PBEsol+D3 gives tetragonal Ga2SiSe (I-42d, #122) a hole effective mass (harmonic mean over directions) of 0.174 m_e, a VRH shear modulus G of 33.63 GPa, an E_VRH of 86.36 GPa, a second-order elastic constant C11 of 95.12 GPa and a second-order elastic constant C12 of 54.37 GPa.
r2SCAN gives monoclinic Fe3MoB4 (Pm, #6) an average DOS within approximately ±0.2 eV of the Fermi level of 0.432 states/eV per atom, a spin polarisation of the electronic states near the Fermi level of -29.62 % and a max. atomic spin moment m_s of 2.485 Bohr magnetons.
HSE06 gives orthorhombic Al2GaN3 (Amm2, #38) a conduction-band effective mass of 0.28 m_e.
evGW0@r2SCAN predicts that Ta2Se5 (C2/c) (remark: doubtful) has a calculated smallest valence-to-conduction band gap at the same k-point of 0.630 eV.
GLLB-SC gives beta-InSe (+3.38% [11-20]/[1-100] shear strain) a calculated E_g of 1.2 eV. Experimentally, unstrained InSe (P63/mmc) has a band gap of 1.27 eV (300 K, optical absorption).
PET-OMat-S (machine-learned potential) gives orthorhombic PbZnKCs (Ama2, #40) a formation energy from the elements of -0.1 eV/atom.
HSE12 predicts that a nanosheet of NbSe2Cl2 has a conduction-band effective mass of 1.31 m_e.
r2SCAN gives WZnAl2 (I4/mmm) an average DOS within approximately ±0.2 eV of the Fermi level of 0.065 states/eV per atom.
r2SCAN predicts that rhombohedral AlIn3P4 (R-3m, #166) (-1.5% [0001] uniaxial strain) has a mean transverse normal strain of 0.515 %.
HSE06 gives rhombohedral WY6O12 (R-3, #148) (at 8 gigapascals) a strong optical absorption onset E_onset at 10 μm⁻¹ of 5.066 eV, an optical reflectance for 589 nm light of 11.88 %, a n(589 nm) of 2.052, an Im(ñ) at 589 nm of 0.000, a n(193 nm) of 2.069 and an Im(ñ) at 193 nm of 0.500.
HSEsol predicts that tetragonal ZnNi2Ti (P4/mmm, #123) has an atomic volume of 12 Å³ per atom.
rev-vdW-DF2 gives monoclinic ReSSe (Pm, #6) a formation energy from the elements of -0.3 eV/atom.
HSE06+D3(BJ) predicts that 1T-VTe2 (collinear AFM, moments changing sign from one (0001) plane to the next) has a max. atomic spin moment m_s of 1.822 Bohr magnetons.
r2SCAN+D3(BJ)-ATM gives tetragonal MoZr2Ge2 (P4/mbm, #127) (in the Ti2MoGe2 lattice) an average DOS within approximately ±0.2 eV of the Fermi level of 0.254 states/eV per atom.
HSE06+D3 predicts that rhombohedral ZnYPSe (R-3m, #166) (in the YZnPS lattice) has an average nearest-neighbor distance ⟨d_NN⟩ of 2.562 Å and a mean distance d_avg of the 3 nearest atoms from the Se site of 2.703 Å.
HSE06 predicts that HfZrCu2Ga2 (P-6m2) (+0.5% uniaxial strain along [0001]) has a calculated E_g of 0.0 eV.
MACE-MPA-0 (machine-learned potential) gives cubic AlAuNi2 (F-43m, #216) a formation energy from the elements of -0.3 eV/atom.
r2SCAN0 predicts that monoclinic CdCu2SiSe3Te (Cm, #8) (at 0.5 gigapascals) has a calculated E_g of 2.3 eV.
r2SCAN gives hexagonal WLiRbO4 (P6_3, #173) (in the RbLiCrO4 lattice) a bulk modulus K of 49 GPa.
PET-OMAD-S (machine-learned potential) gives trigonal Mo2ZrSiC4 (P3m1, #156) a lowest optical phonon frequency at Γ (imaginary shown as negative) of 92.27 cm^-1.
HSE06+SOC predicts that rhombohedral GdCaPTe (R3m, #160) has a magnetic moment per atom of 1.7 μB per atom.
GW (G₀W₀@PBEsol) predicts that hexagonal MoTe2 (P-6m2, #187) (at 2 gigapascals) has a calculated E_g of 0.9 eV. Experiment gives MoTe2 (2H, P63/mmc) at ambient pressure a band gap of 0.88 eV (300 K, infrared measurement at ambient conditions).
GFN1-xTB (tight binding) gives monoclinic Zr3HfS3Se5 (Cm, #8) (at 8 gigapascals) (remark: doubtful: it relaxed to a cell whose proportions differ from the given one's by over 8%) an atomic volume of 21 Å³ per atom.
PBEsol+D3(BJ) gives trigonal Sr2SI2 (P-3m1, #164) a calculated E_g of 2.6 eV.